Calculated properties

formula, symmetry, method, atomic volume [Å³/atom], experiment
Sn₅GaMn₆Sc, "P6̄m2, hexagonal", r²SCAN, 18.2, -
Sc₂CuSbO₆, "R3, rhombohedral", r²SCAN, 12.0, -
Np₂Ac₅S₁₂, "C2/m, monoclinic", r²SCAN+rVV10, 29.5, -
FeCr₂C₂, "Cmcm, orthorhombic", r²SCAN, 9.0, -
Sc₆As₂PTe₃, "C2/m, monoclinic", r²SCAN, 22.6, -
WSe₄At, "P1̄, triclinic", r²SCAN+rVV10, 28.3, -
NbSnS₂, "P6̄m2, hexagonal", r²SCAN, 20.3, NbSnS2 (P63/mmc): volume 20.78 Å³/atom (diffraction)
Rb2CaBe2S4, C2/m, r²SCAN, 22.8, -
Eu₂LaB₂N₄, "Immm, orthorhombic", r²SCAN, 13.7, -
SnIrNi₂, "P4/mmm, tetragonal", r²SCAN, 13.7, -
Mg₂Sr₆Ba, "C2/m, monoclinic", r²SCAN, 49.3, -
MnTl₃Sb₂S₆, "P1̄, triclinic", r²SCAN, 25.1, -